First-principles data

monoclinic intermetallic Ni5Sn (C2/m) was studied in HSE06 (remark: without LO-TO splitting), where its highest Γ-point phonon frequency equals 280 cm^-1. Within MACE-MPA-0 (machine-learned potential), hexagonal HfNbCSn (P63mc) (remark: without LO-TO splitting) is found to have a highest Γ-point phonon frequency of 489 cm^-1. tetragonal Ba3BeN2O (P4/mmm) was studied in MACE-MPA-0 (machine-learned potential) (remark: without LO-TO splitting), where its highest Γ-point phonon frequency equals 1208 cm^-1. Within PBEsol, tetragonal barium copper gallium germanide BaCu2GaGe (I-4m2) (remark: without LO-TO splitting) is found to have a highest Γ-point phonon frequency of 185 cm^-1. Within PET-MAD-S 1.6+D3(BJ) (machine-learned potential), cubic calcium beryllium silicide CaBeSi (F-43m) (remark: without LO-TO splitting) is found to have a highest Γ-point phonon frequency of 349 cm^-1. tetragonal Cd2SnSiN4 (I-4) was studied in PBEsol (remark: without LO-TO splitting), where its highest Γ-point phonon frequency equals 788 cm^-1. tetragonal mercury zinc tin antimonide HgZnSn2Sb4 (I-4) (+3% [110]/[001] shear strain) was studied in PBEsol (remark: without LO-TO splitting), where its highest Γ-point phonon frequency equals 188 cm^-1. Within PBEsol, rhombohedral BaTiO3 (R3m) (under uniaxial strain of +2.25% in the [11-20] direction) (remark: without LO-TO splitting) is found to have a highest Γ-point phonon frequency of 523 cm^-1. In experiments on unstrained BaTiO3 (R3m), the highest zone-centre phonon is 522 cm⁻¹ (single crystal, Raman scattering). Within PET-OMat-S (machine-learned potential), tetragonal lanthanum titanium gallium germanide LaTiGaGe2 (I-4m2) (remark: without LO-TO splitting) is found to have a highest Γ-point phonon frequency of 243 cm^-1. Within CHGNet 0.3.0 (machine-learned potential), rhombohedral AlBAs2 (R3m) (pressurized to 20 GPa) (remark: doubtful: it relaxed to a cell whose proportions differ from the given one's by over 8%; without LO-TO splitting) is found to have a highest Γ-point phonon frequency of 698 cm^-1. Ti5In3 (Cmmm) was studied in PET-OMat-S (machine-learned potential) (remark: without LO-TO splitting), where its highest Γ-point phonon frequency equals 242 cm^-1. Within r2SCAN, orthorhombic intermetallic TaW2Mo (Immm) (pressurized to 16 GPa) (remark: without LO-TO splitting) is found to have a highest Γ-point phonon frequency of 277 cm^-1.